First-principles data

LDA predicts that BaCuAs2 (Cmcm) (on the lattice of BaPdAs2) has a DOS within ~0.2 eV of E$_{F}$ of 0.348 states/eV per atom.
In the lab, Sr0.5Ca0.5F2 (alloy, Fm-3m) shows a thermal conductivity of 3.38 W/(m K) (295 K). PBEsol predicts that ordered Sr$_{0.5}$Ca$_{0.5}$F$_{2}$ (No. 166) has a lowest q = 0 optical phonon frequency ν$_{opt}$ (minus sign if imaginary) of 115.0 cm-1, a lattice thermal conductivity at 300 K, averaged over x, y and z of 4.559 W m⁻¹ K⁻¹, a κ$_{ph}$(300 K) perpendicular to the c axis of 4.572 W m⁻¹ K⁻¹, a c-axis κ$_{lat}$ at 300 K of 4.533 W m⁻¹ K⁻¹ and an isotopically pure lattice thermal conductivity κ$_{pure}$ at 300 K, averaged over x, y and z of 4.566 W m⁻¹ K⁻¹.